Calculated properties

According to LDA, cubic BaCl2 [Fm-3m] has an average high-frequency dielectric constant of 2.970. According to PBE, wurtzite tin monocarbide (biaxially strained by +1.5% in the (0001) plane, cell otherwise fixed) (remark: doubtful) has an average high-frequency dielectric constant of 11.12. When ZrO2 (tetragonal, P42/nmc) is measured, the refractive index is 2.05 (film, visible region, approximate). When unstrained ZrO2 (tetragonal, P42/nmc) is measured, the electronic permittivity is 4.9 (average over directions). According to PBE, t-zirconium(IV) oxide (-3% equibiaxial strain in (100)) has an average high-frequency dielectric constant of 5.564 and a static refractive index n(0) averaged over directions of 2.359. As measured, unstrained GaN (zinc blende, F-43m) has an electronic permittivity of 5.35 (single crystal, 300 K). At the PBE+D3(BJ)-ATM level, zinc-blende GaN [F-43m] (+2.4% biaxial strain in the (001) plane, other dimensions held) (remark: doubtful) shows an average high-frequency dielectric constant of 6.376. At the r²SCAN level, rock-salt calcium monosulfide shows an average high-frequency dielectric constant of 4.585, a static refractive index n(0) averaged over directions of 2.141 and a Δn (n_e − n_o) of 0.000. In experiments on unstrained MoS2 (2H, P63/mmc), the electronic permittivity is 6.25 (along c, infrared reflectivity). At the PBE+D2 level, rhombohedral moly disulfide (biaxially strained by -3% in the (0001) plane, cell otherwise fixed) shows an average high-frequency dielectric constant of 13.16. In experiments on GeO2 (P42/mnm), the electronic permittivity is 4.4 (along c) and the refractive index is 2.016 (crystalline, 6-coordinated Ge, at 589 nm, mean over crystal directions if anisotropic). According to PBE, rutile GeO2 [P42/mnm] (started as Pnnm) (remark: doubtful) has an average high-frequency dielectric constant of 4.564 and a static refractive index n(0) averaged over directions of 2.136. According to PBEsol, tetragonal GeZrO4 [P-4m2] (remark: doubtful) has an average high-frequency dielectric constant of 6.072 and a static refractive index n(0) averaged over directions of 2.464. According to BLYP+D3(BJ), rhombohedral ordered In0.5AlGa0.5O3 [R3] (+1% equibiaxial strain in (0001)) has an average high-frequency dielectric constant of 4.025, a static refractive index n(0) averaged over directions of 2.006 and a Δn (n_e − n_o) of -0.059. When YAlO3 (Pnma) is measured, the refractive index is 1.938 (at 589 nm) and the size of the birefringence is 0.017 (single crystal, at 589 nm). When YAlO3 (orthorhombic distorted perovskite (Pbnm), Pnma) is measured, the electronic permittivity is 3.677 (single crystal, along a, 300 K, spectroscopic ellipsometry). At the PBE level, rhombohedral YAlO3 (yttrium monoaluminate) [R-3c] shows an average high-frequency dielectric constant of 4.232, a static refractive index n(0) averaged over directions of 2.057 and a Δn (n_e − n_o) of -0.049. According to PBEsol, defect chalcopyrite mercury selenogallate (+0.75% [001] uniaxial strain) (remark: doubtful) has an average high-frequency dielectric constant of 9.050 and a static refractive index n(0) averaged over directions of 3.008. When unstrained AlCl3 (C2/m) is measured, the refractive index is 1.56 (at 589 nm). At the LDA level, AlCl3 [C2/m] (+1% uniaxial strain along [010]) shows an average high-frequency dielectric constant of 3.193 and a static refractive index n(0) averaged over directions of 1.787. At the PBEsol level, orthorhombic Al2YLaO6 [Imm2] shows an average high-frequency dielectric constant of 4.508 and a static refractive index n(0) averaged over directions of 2.123. According to PBEsol, fluorite-type mercury difluoride (remark: doubtful) has an average high-frequency dielectric constant of 3.929. At the PBE level, orthorhombic AuRbSe [Cmcm] (sheared by +3% between the [001] and [010] axes) shows an average high-frequency dielectric constant of 4.425 and a static refractive index n(0) averaged over directions of 2.103. At the PBE+D3(BJ) level, tetragonal ordered Zn0.25Cd0.75Se [I-42m] (remark: doubtful) shows an average high-frequency dielectric constant of 9.678. According to PBEsol, tetragonal Sn2LaKO6 [P4/mmm] has an average high-frequency dielectric constant of 4.608, a static refractive index n(0) averaged over directions of 2.147 and a Δn (n_e − n_o) of -0.020. Experimentally, ZnS (F-43m) has an electronic permittivity of 5.2 (sphalerite) and a refractive index of 2.4 (cubic, at 632 nm, 298 K). Experimentally, ZnS (wurtzite, P63mc) has a size of the birefringence of 0.004 (single crystal, at 1400 nm). According to PBE, zinc-blende ZnS [F-43m] has an average high-frequency dielectric constant of 6.002, a static refractive index n(0) averaged over directions of 2.450 and a Δn (n_e − n_o) of 0.000. At the PBE level, tetragonal AgLiClBr [P4/mmm] shows an average high-frequency dielectric constant of 4.245. When CdS0.5Se0.5 (alloy, P63mc) is measured, the refractive index is 2.35 (film, transmission). According to r²SCAN, rhombohedral ordered CdS0.5Se0.5 [R3m] (remark: doubtful: two programs disagree under PBEsol) has an average high-frequency dielectric constant of 5.957 and a static refractive index n(0) averaged over directions of 2.441. According to PBE, InGaAlN3 [Imm2] (remark: doubtful) has an average high-frequency dielectric constant of 7.972 and a static refractive index n(0) averaged over directions of 2.824. At the PBE+D4 level, trigonal Li2NaH3 [P-3m1] (uniaxial ε_[11-20] = +2%, ε_⊥ = 0) shows an average high-frequency dielectric constant of 3.700. At the PBEsol level, vacancy-ordered double perovskite cesium hexaiodohafnate (+3% equibiaxial strain in (110)) shows an average high-frequency dielectric constant of 4.232 and a static refractive index n(0) averaged over directions of 2.057. According to PBEsol, pyrite-type magnesium ditelluride (biaxially strained by +3% in the (111) plane, cell otherwise fixed) (remark: doubtful) has an average high-frequency dielectric constant of 10.55 and a static refractive index n(0) averaged over directions of 3.248. At the PBE+D3(BJ) level, orthorhombic LiSe2O2Cl [Imm2] (in the unit cell of LiS2O2Cl) (remark: doubtful) shows an average high-frequency dielectric constant of 5.195 and a static refractive index n(0) averaged over directions of 2.279. According to PBE+D3(BJ), orthorhombic ordered WS0.5Se1.5 [Pmn21] (-2.25% equibiaxial strain in (001)) (remark: doubtful) has an average high-frequency dielectric constant of 12.78 and a static refractive index n(0) averaged over directions of 3.574. According to PBEsol, trigonal ScIn5N6 [P31m] (remark: doubtful) has an average high-frequency dielectric constant of 7.937 and a static refractive index n(0) averaged over directions of 2.817. When ZnTe (zincblende, F-43m) is measured, the electronic permittivity is 7.3 and the refractive index is 2.8 (at 1030 nm). According to PBEsol, wurtzite zinc telluride (remark: doubtful) has an average high-frequency dielectric constant of 8.797 and a static refractive index n(0) averaged over directions of 2.966. In experiments on ScN (Fm-3m), the electronic permittivity is 8.3 (film, spectroscopic ellipsometry) and the refractive index is 2.46. At the PBEsol level, zinc-blende scandium(III) nitride shows an average high-frequency dielectric constant of 6.752, a static refractive index n(0) averaged over directions of 2.598 and a Δn (n_e − n_o) of 0.000. According to PBEsol, cubic ScNaCs2I6 [Fm-3m] has an average high-frequency dielectric constant of 4.045, a static refractive index n(0) averaged over directions of 2.011 and a Δn (n_e − n_o) of 0.000. According to PBEsol, trigonal AlGaInP3 [P3m1] (remark: doubtful) has an average high-frequency dielectric constant of 9.982. In the lab, CdS0.75Se0.25 (alloy, P63mc) shows a refractive index of 2.32 (film, transmission). According to PBE, trigonal ordered CdS0.75Se0.25 [P3m1] (-1.5% equibiaxial strain in (0001)) (remark: doubtful) has an average high-frequency dielectric constant of 6.624 and a static refractive index n(0) averaged over directions of 2.574.